ordered Ge0.1Si0.9 (I-4), Sb at the Si position (SbSi) (site 1 of 3), site fraction 1/27 by WC (remark: doubtful: it includes the strain energy of another functional's geometry) -> substitutional energy 0.91 eV
CsRb3H4 (Pm-3m), neutral Cs-on-Rb antisite, 32-atom cell, from the pure elements by PET-OMat-S (machine-learned potential) -> formation energy -0.02 eV
Mo3NbV2S12, 2D slab by PBE -> formation energy per atom -0.90 eV atom⁻¹
BiSb3Se3Te3 (Cm) by r2SCAN+D3(BJ) -> unit-cell parameter a 7.242 angstrom, b-axis length 4.181 angstrom, lattice parameter c 20.19 angstrom
NbWSe3Te (P3m1) by r2SCAN+D3(BJ)-ATM (remark: doubtful) -> N(E) within ~0.4 eV of EF 0.452 states/eV per atom
Al3NO3 (R-3m), C substituting for N, 1 in 4 by PBEsol (remark: doubtful) -> total spin magnetic moment of the cell 0.998 μ_B
ordered Ge0.5Si0.5O2 (I4_1/amd) by r2SCAN -> formation energy per atom -2.06 eV atom⁻¹
ZrTiO4, (100) film, about 10 Å thick by HSE06 -> computed Eg^dir 4.231 eV
LaIrP (I41md), (110) surface, 8.7 Å film by r2SCAN -> E_vac − EF 3.38 eV
selenium (Se) (Pbam) by r2SCAN+D3(BJ) -> N(E) within ~0.4 eV of EF 0.475 states/eV per atom
RbNaH2 (P4/mmm), Cs substituting for Rb, 1 in 8 by mBJ -> computed largest energy gap near the Fermi level 4.707 eV, computed HOMO-LUMO gap 4.707 eV
EuRh2As2 (I4/mmm) by r2SCAN -> computed bandgap energy 0.00 eV
Hg4ZnTe5 (I-4m2) by MACE-MPA-0+D3(BJ) (machine-learned potential) -> arithmetic mean of the Voigt and Reuss shear moduli 13.70 GPa, aggregate Young's modulus Y (VRH) 36.99 GPa, c11 64.69 GPa, c12 22.03 GPa, c13 36.56 GPa, c33 51.75 GPa
chalcopyrite silver thiogallate (I-42d) by PBEsol (remark: doubtful) -> average ε∞ 7.545, n_avg (long-wavelength limit, mean over directions) 2.747; vs measured: electronic permittivity 5.7 (optical reflectivity), refractive index 2.4 (chalcopyrite, mid-infrared)
GaAlN2 (P3m1), (11-20) surface, 4.7 Å film by LDA -> computed bandgap energy 1.56 eV
Zn2SSe (P-4m2), neutral Zn vacancy, 32-atom cell, from the pure elements by PBEsol -> formation energy 3.48 eV
zinc-blende CdTe (F-43m), (110) surface, 6.9 Å film by PBE+D3 (remark: doubtful: it includes the strain energy of another functional's geometry) -> surface energy 0.38 J/m²
A15 Ti3Ir (Pm-3n), neutral Ti vacancy (VTi), 32-atom host supercell, Ir-rich regime by PBE -> formation energy 1.42 eV
ordered ZrSi1.5Ge0.5 (Pm) by MACE-MPA-0 (machine-learned potential) -> V/N 17.0 Å³/atom
Ba2CuO3 (Immm) by TPSS -> N(E) within ~0.4 eV of EF 0.125 states/eV per atom
SnGeSi(001) surface (C2/m), H-terminated 10.6 Å slab by PET-OMat-S (machine-learned potential) -> surface formation energy with respect to the bulk and H2 molecules 0.481 J/m²
2H-tungsten disulphide (P6_3/mmc), 2D slab, 3 ML by rev-vdW-DF2 -> avg. NN distance rNN 2.417 angstrom, thickness excluding van der Waals radii 15.60 angstrom, average interlayer spacing 6.221 angstrom
yttrium tantalate (YTaO4) (P2_1/c), (010) surface, 9.9 Å thick film by HSE06@PBE -> computed bandgap energy 5.50 eV; vs measured: bulk YTaO4 (phase not stated): optical gap 5.1 eV (absorbance spectrum)
WAlAs (I4mm), (110) surface, 9.3 Å film by PBEsol -> avg. NN distance rNN 2.591 angstrom, height difference between the highest and lowest nuclei in the film 7.252 angstrom, smallest interatomic separation 2.522 angstrom
CdCl2 (R-3m), sheet, 2 layers by HSE06@PBE -> computed bandgap energy 5.03 eV; vs measured: bulk CdCl2 (R-3m): band gap 6.4 eV (single crystal, near-normal-incidence reflectance)
AgCuNiSn, thin film exposing the (110) face, approximately 9 Å thick, with Sb on the outermost Sn sites by r2SCAN+SOC -> N(E) within ~0.2 eV of EF 0.408 states/eV per atom
WMo3Te8 (P-6m2), neutral W-on-Mo antisite (site 1 of 2), 36-atom cell by PBEsol -> computed largest energy gap near the Fermi level 0.688 eV, computed HOMO-LUMO gap 0.688 eV
alpha-quartz silicon dioxide(0001) surface, 5.5 Å thick film by PET-OMat-S (machine-learned potential) -> surface energy 2.23 J/m²; vs measured: SiO2 (quartz, P3121): mean surface energy 0.78 J/m² (powder)
CeAgSb2(100) surface (P4/nmm), 8.7 Å thick film by r2SCAN (remark: doubtful) -> N(E) within ~0.2 eV of EF 0.962 states/eV per atom, spin polarization P close to the Fermi level 51.74 %
Ag3SnP7 (P21/m), (010) surface, 11.0 Å film by LDA -> ionization potential (IP) 5.27 eV
SnSi2N4 (Pm) by PBEsol -> bulk modulus B 145 GPa
fluorite-type cobalt disilicide(111) surface, 6.2 Å thick film by PBE -> E_vac − EF 5.11 eV; vs measured: CoSi2 (Fm-3m): work function 4.77 eV (photoemission in ultrahigh vacuum)